Calculations on TaNb2BiO10 [Amm2] (on the lattice of TaNb2VO10) with optB88-vdW (remark: doubtful) yield a hole effective mass m_h* harmonically averaged over directions of 1.801 m₀.

With vdW-DF2, we obtain for Ag₃Sb (silver antimonide) [P6̄m2] (biaxially strained by +2% in the (0001) plane) a total energy per atom referenced to zero strain of 2.955 meV/atom and an average in-plane stress (tensile positive) of 0.972 GPa.

Calculations on Ti4NbN5 [R-3m] (+1.6% uniaxial strain along [0001]) with r²SCAN yield a mean atomic volume of 9.8 Å^3/atom.

Calculations on TaSi₂ (tantalum silicide) [I4/mmm] (constrained to the WSi₂ lattice) with SCAN yield a DOS within ~0.2 eV of E_F of 0.261 states/eV per atom.

Calculations on SiGe [Cm] with GFN1-xTB (tight binding) (remark: doubtful: the gap is so narrow that the bands may be inverted) yield an effective mass of electrons of 0.28 m₀.

Calculations on CaC₂-II [C2/c] with PET-MAD-S 1.6 (machine-learned potential) yield a ΔE relative to R3̄m of -45.13 meV/atom.

Calculations on B2 IrAl (under uniaxial strain of -3% in the [111] direction) with LDA yield a total energy per atom referenced to zero strain of 15.05 meV/atom and a uniaxial stress (tension positive) of -12.63 GPa.

With PBE+D3(BJ), we obtain for WMoS₂Se₂ [P3m1] (biaxially strained by +4.5% in the (0001) plane) a lattice strain Δd/d_0 of the (0001) planes of -1.529 %.

With GGA-PBEsol, we obtain for the Co-Pd compound Co₂Pd [Cmcm] (NSP calculation) (remark: doubtful) a lattice parameter b of 13.57 Å.

Calculations on BaSrHf₂O₆ (barium strontium hafnium oxide) [P4/mmm] (biaxially strained by +1.6% in the (110) plane, cell otherwise fixed) with GGA-PBE yield an effective mass of electrons of 0.47 m₀.

Calculations on the Y-Hg compound YHg [Pm3̄m] with r²SCAN yield a mean atomic volume of 25.5 Å^3/atom. In experiments on it, the volume is 24.96 Å³/atom (diffraction).

With GGA-PBEsol, we obtain for AlZrCN [P4/mmm] (biaxially strained by +0.75% in the (001) plane) a cell parameter a of 3.147 Å, a c-axis lattice parameter of 4.504 Å, a density ρ of 5.368 g cm⁻³, an average nearest-neighbor distance of 2.226 Å, a shortest center-to-vertex distance in the Al coordination polyhedron of 2.226 Å and a distance from aluminum to the furthest atom in its first coordination sphere of 2.252 Å.

With r²SCAN+rVV10, we obtain for the Ti-Mo-Ru compound TiMo₃Ru₄ [Cmmm] a computed band-gap energy of 0.00 eV.

Calculations on BaSrGe₂S₆ [P6̄m2] with GGA-PBE yield a density ρ of 3.964 g cm⁻³, an average nearest-neighbor distance of 2.607 Å, a cell parameter a of 6.737 Å, a c-axis lattice parameter of 5.995 Å and an average nearest-neighbor distance at the 6-coordinate Ge site of 2.417 Å.

Calculations on CdPTe3 [C2/m] (-2.25% uniaxial strain along [100]) with PBE+D3(BJ) yield a distance from cadmium to the furthest atom in its first coordination sphere of 3.004 Å.

Calculations on a sheet of ZnSnBr6 (+2% biaxial strain in its plane) with RPBE+D3 yield a total energy per atom referenced to zero strain of 3.457 meV/atom and an average in-plane stress (tensile positive) of 0.597 N/m.